First-principles data

## V4C3 in R-3m, (10-11) surface, 5.0 Å film
r2SCAN+D3(BJ)-ATM results
DOS within ~0.2 eV of E_F: 0.556 states/eV per atom

## intermetallic Mo2IrPt5 in Amm2, #38
DFT-HSE06 results
remark: doubtful: it includes the strain energy of another functional's geometry
heat of formation: -0.26 eV atom⁻¹

## InAl5P6 (indium aluminum phosphide) in C222, #21, neutral vacant P site (next to 3 Al and 1 In), 24-site supercell
DFT-r2SCAN results
average outward breathing displacement of the defect's nearest neighbours: -0.137 Å
maximum change in position of a host atom: 0.733 Å

## Ti11PbAl4O2 (titanium lead aluminum oxide) in Pm, #6, large pair separation
DFT-r2SCAN results
defect–defect interaction energy (negative if attractive): -0.424 eV

## Sc3In3Ga2N8 (scandium indium gallium nitride) in P2/m, #10, neutral vacant In site (site 2 of 2), 32-site supercell
N12-SX results
remark: doubtful
net spin magnetic moment per cell: 1 μ_B

## VCsSSe2 in P-1, #2, (010) face, 19.7 Å thin film
DFT-PBEsol results
electron work function: 3.33 eV

## TiIrGe (titanium iridium germanide) in P-6m2, #187, neutral vacant Ti site, 36 atoms per supercell, pure elements as reference
DFT-r2SCAN results
E_f: 2.93 eV

## WSnS4 (tungsten tin sulfide) in P1, #1
optB88-vdW results
computed band gap E_g: 0.00 eV

## Cr2WMoC4 in Pmm2, neutral Mo-on-W antisite, 32-atom cell
DFT-r2SCAN results
average outward breathing displacement of the defect's nearest neighbours: 0.003 Å
maximum change in position of a host atom: 0.005 Å

## BiSn6In6Cu8Sb3 in Pm, #6
DFT-HSE06 results
remark: doubtful: it includes the strain energy of another functional's geometry
Cu4In3Sn3Sb2–Cu4In3Sn3Bi2 mixing energy (R3m endmembers as reference): 0.968 meV atom⁻¹

## intermetallic La5RuSn2 in Pbam, #55
DFT-PBEsol results
heat of formation: -0.60 eV atom⁻¹

## PrMnGe (praseodymium manganese germanide) in P4/nmm, #129
CHGNet 0.3.0 (machine-learned potential) results
V/N: 21.2 Å^3/atom

## Hf2Mo3Si4 (hafnium molybdenum silicide) in P2_1/c, #14, (010) face, 6.7 Å thin film
DFT-r2SCAN results
surface energy σ: 2.38 J/m^2

## VTaC2 (vanadium tantalum carbide) in P3, #143, neutral vacant Ta site (site 1 of 3), 36 atoms per supercell, pure elements as reference
DFT-HSE06 results
remark: doubtful: it includes the strain energy of another functional's geometry
E_f: 8.05 eV

## intermetallic TiTaW in P3m1, #156, (11-20) face, 6.8 Å thin film
r2SCAN+D3(BJ) results
surface energy σ: 3.10 J/m^2

## Cd7ZnSe5Te3 in P3m1, neutral Te vacancy (site 3 of 3), 48-atom cell, from the pure elements
DFT-r2SCAN results
E_f: 2.43 eV

## Sc2In3AlN6 (scandium indium aluminum nitride) in P31m, #157, O incorporated on the N sublattice (next to 3 In and 1 Sc), 16.7% O doping
MN15-L results
reflectance R at λ = 589 nm: 11.00 %
real part of the complex refractive index at 589 nm: 1.949
optical extinction coefficient at a wavelength of 589 nm: 0.251
real part of the complex refractive index at 193 nm: 2.247
optical extinction coefficient at a wavelength of 193 nm: 1.690

## Cu3Si (copper silicide) in Pmmn, #59
DFT-r2SCAN results
lattice parameter along the a axis: 4.080 Å
b: 5.132 Å
cell parameter along the c axis: 4.446 Å

## intermetallic EuGa2Al2 in I4/mmm, #139, (100) face, 8.4 Å thin film
DFT-PBEsol results
spin polarisation in the vicinity of the Fermi level: 54.51 %
maximum atom-resolved spin moment: 6.884 μ_B

## intermetallic AuAg3 in C2/m, #12, neutral vacant Ag site (next to 8 Ag and 4 Au), Ag-rich limit, 36-atom supercell
vdW-DF-C09 results
remark: doubtful: it includes the strain energy of another functional's geometry
E_f: 1.35 eV

## intermetallic NiCu3Al in R3m, #160
DFT-PBEsol results
V/N: 11.8 Å^3/atom

## CrNiP (chromium nickel phosphide) in P-62m, #189, As incorporated on the P sublattice (9-fold site), substituted fraction x = 1/9
HISS results
net spin magnetic moment per cell: 28.06 μ_B
maximum atom-resolved spin moment: 3.535 μ_B

## Ti3Te in Pm-3m
DFT-HSE06 results
computed band gap E_g: 0.00 eV

## AlIn3P2Sb2 in Pm, #6, Cd incorporated on the In sublattice (site 3 of 3), substituted fraction x = 1/12
SevenNet-0+D3(BJ) (machine-learned potential) results
substitutional energy: 0.05 eV

## MnC4N6 in P4_2/mnm, #136
DFT-PBEsol results
remark: not the ground state
maximum atom-resolved spin moment: 4.188 μ_B
lab value: MnC4N6 (Pnnm): ordered moment = 4.61 μB (for Mn, neutron powder diffraction)

## BiTe2 (bismuth telluride) in C2/m, #12, free-standing 2D crystal, 1L nanosheet
PBEsol+D3(BJ) results
directionally averaged hole effective mass (harmonic mean): 0.172 mₑ

## In2HfO5 (indium hafnium oxide) in Cmcm, #63, (001) face, 10.7 Å thin film
DFT-HSE06 results
surface energy σ: 1.09 J/m^2

## NbVC in C2/m, neutral V-on-Nb antisite, 36-atom cell, from the pure elements
DFT-PBEsol results
E_f: 0.00 eV

## Pt, slab model of the (111) surface, around 9 angstroms thick, outermost platinum swapped out for nickel
WC results
net spin moment: 0.58 μ_B/atom

## intermetallic YNb2Ru3 in P4/mmm, #123, (110) face, 8.9 Å thin film
MS1 results
electron work function: 3.95 eV

## Sb3AsS6 in P2_1/m, #11, free-standing 2D crystal, 2-layer
optB86b-vdW results
ionization energy: 5.44 eV

## Cu2ZnI4 (copper zinc iodide) in I-42m, #121, (101) face, 10.6 Å thin film
r2SCAN+D3(BJ)-ATM results
computed E_g (direct): 2.557 eV
lab value: Cu2ZnI4 (I-42m): band gap = 3.1 eV (film, optical absorption)